HSE06 run on spinel Sn3N4 (Fd-3m) finished: computed direct band gap = 1.71 eV [measured: band gap = 1.55 eV (γ, spinel)]
HSE06 run on LiTl(CN)₄ (P4̄3m) finished: computed direct band gap = 6.14 eV, crystal density = 2.11 g/cm³, formation energy ΔE_cp relative to the most competing phases = 746 meV atom⁻¹
HSE06 run on Sc₂SnI₂ (R3̄m) finished: computed direct band gap = 0.98 eV
HSE06 run on Na2ZnSiTe4 (I-42m) finished: computed direct band gap = 1.17 eV
HSE06 run on Ga₅As₃Te₃ (Pc) finished: computed direct band gap = 0.41 eV
HSEsol run on MgGeAs₂ (magnesium germanium arsenide) (I4̄2d) finished: computed direct band gap = 1.57 eV, crystal density = 4.24 g/cm³, formation energy ΔE_cp relative to the most competing phases = 12 meV atom⁻¹
HSE06 run on SrCuTeF (P4/nmm) finished: computed direct band gap = 2.52 eV
HSE06 run on Y₂CSe (R3̄m) finished: computed direct band gap = 0.84 eV, computed band gap in the presence of spin-orbit coupling = 0.28 eV, crystal density = 5.57 g/cm³, formation energy ΔE_cp relative to the most competing phases = -49 meV atom⁻¹
HSE06 run on Sr₃(SH)₄S (C2) finished: computed direct band gap = 4.64 eV, computed band gap in the presence of spin-orbit coupling = 4.57 eV
HSE06 run on delafossite AgScO2 (R-3m) finished: computed direct band gap = 4.16 eV
HSE06 run on YAuS₂ (P6₃/mmc) finished: computed direct band gap = 3.09 eV
HSE06 run on Zn₅Se₄S (R3m) finished: computed direct band gap = 2.37 eV, computed band gap in the presence of spin-orbit coupling = 2.23 eV, crystal density = 4.97 g/cm³, formation energy ΔE_cp relative to the most competing phases = 8 meV atom⁻¹ [measured: ZnS0.2Se0.8 (P63mc): band gap = 2.84 eV (nanostructure, UV-vis absorption edge)]
HSE06 run on La₂SnO₅ (Pnma) finished: computed direct band gap = 4.43 eV
HSE06 run on K₂NaInSb₂ (Cmce) finished: computed direct band gap = 1.20 eV
r²SCAN0 run on Ag₂GaBS₄ (I4̄) finished: computed direct band gap = 4.01 eV, crystal density = 4.72 g/cm³, formation energy ΔE_cp relative to the most competing phases = 23 meV atom⁻¹
HSE06 run on CaTeO₃ (calcium tellurite) (P2₁) finished: computed direct band gap = 4.13 eV
r²SCAN+U run on BaCoTeO₆ (P312) finished: computed direct band gap = 1.91 eV
HSE06 run on Cu₂ZnGeTe₂S₂ (Pmn2₁) finished: computed direct band gap = 1.60 eV, computed band gap in the presence of spin-orbit coupling = 1.34 eV
HSE06 run on Cu₂SnO₃ (Cmc2₁) finished: computed direct band gap = 1.01 eV, computed band gap in the presence of spin-orbit coupling = 0.84 eV
r²SCANh run on BaTa2O6 (Pbam) finished: computed direct band gap = 4.92 eV, computed band gap in the presence of spin-orbit coupling = 4.28 eV, crystal density = 7.97 g/cm³, formation energy ΔE_cp relative to the most competing phases = -48 meV atom⁻¹ [measured: BaTa2O6 (hexagonal, P6/mmm): density = 7.65 g/cm³ (experimental density); BaTa2O6 (orthorhombic): band gap = 4.1 eV; BaTa2O6 (tetragonal, P4/mbm): band gap = 3.8 eV]
HSE06 run on Ge₃As₂O₉ (P6₃/m) finished: computed direct band gap = 5.28 eV
PBE0 run on lakargiite (calcium zirconate) finished: computed direct band gap = 6.43 eV, crystal density = 4.64 g/cm³, formation energy ΔE_cp relative to the most competing phases = -20 meV atom⁻¹ [measured: density = 4.621 g/cm³ (perovskite type, X-ray cell volume)]
HSE06 run on Ga3O3N (R-3m) finished: computed direct band gap = 3.47 eV
r2SCAN run on Ca₂Zr₃O₈ (C2/m) finished: computed direct band gap = 4.44 eV
HSE06 run on InGa₃N₄ (P4̄3m) finished: computed direct band gap = 2.14 eV [measured: InGa3N4 (alloy, P63mc): band gap = 2.55 eV (film, 105 nm, 295 K, optical transmission)]
HSE06 run on t-zirconia finished: computed direct band gap = 5.80 eV, computed band gap in the presence of spin-orbit coupling = 5.71 eV [measured: band gap = 5.8 eV (tetragonal); ZrO2 (tetragonal, P42/nmc): smallest direct gap = 5.87 eV (film, nanostructure, 5 nm layers in Al2O3 nanolaminate, Al2O3 absorption subtracted, optical transmission and reflection)]
r2SCAN run on BiZrO4 (P-1) finished: computed direct band gap = 1.47 eV
r2SCAN run on SrP₂O₆ (strontium metaphosphate) (P2₁/c) finished: computed direct band gap = 6.32 eV
HSE06 run on Mg2HgZnS4 (I-42m) finished: computed direct band gap = 2.83 eV, computed band gap in the presence of spin-orbit coupling = 2.81 eV
HSE06 run on Ca₃(BO₃)As (P6₃/mmc) finished: computed direct band gap = 3.05 eV
HSE06 run on Cu₂CdSiSeS₃ (Cm) finished: computed direct band gap = 2.11 eV
HSE06 run on Zn₃WN₄ (Pmn2₁) finished: computed direct band gap = 4.08 eV, computed band gap in the presence of spin-orbit coupling = 3.85 eV [measured: band gap = 4.0 eV (powder, diffuse reflectance)]